Simulation summary

Task: estimate the HSE06 result for AuSbSr in P-6m2, No. 187.
Answer: enthalpy of formation -0.94 eV per atom

Task: estimate the HSE12s+SOC result for Cu2LaNi in R-3m, No. 166.
Answer: mean density of states in a window of roughly ±0.2 eV centred on EF 0.735 states/eV per atom and ⟨vF⟩ 3.265 10⁵ m/s

When unstrained HgSe (F-43m) is measured, the volume is 28.15 Å³/atom (diffraction).
Q: What does r2SCAN+D3(BJ)-ATM give for cinnabar-type HgSe (+3% isotropic strain within the (11-20) plane)?
A: The volume is 27.9 Å3/atom.

Q: What does HSE06 give for AlBa2BiO6 in Fm-3m, No. 225?
A: The volume is 13.2 Å3/atom.

Q: What does MACE-MPA-0 (machine-learned potential) give for H6IrLa in R-3m, No. 166 (-1.2% isotropic strain within the (11-20) plane)?
A: The strain energy is 1.224 meV atom⁻¹ and the average in-plane normal stress (+ tensile, − compressive) is -1.733 GPa.

Task: estimate the r2SCAN result for La4RuCu in Cmmm (on the lattice of La4RuIr).
Answer: mean density of states in a window of roughly ±0.2 eV centred on EF 1.204 states/eV per atom, ħω_p (directional average) 2.853 eV and ⟨ρλ⟩ (orientational average) 18.61 10⁻¹⁶ Ω m²

Q: What does LDA give for CdTe3Zn2 in P3m1, No. 156?
A: The volume is 29.3 Å3/atom.

Q: What does PBEsol give for HfNbCSn in P-6m2?
A: The minimum optical phonon frequency ω_min at the Γ point (imaginary modes negative) is 60.25 cm-1, the phonon-limited basal-plane resistivity at 300 K is 25.69 uOhm cm, the ρph(300 K) along c is 79.03 uOhm cm, the λep is 0.747 and the electron mean free path (EMFP) at 300 K is 4.502 nm.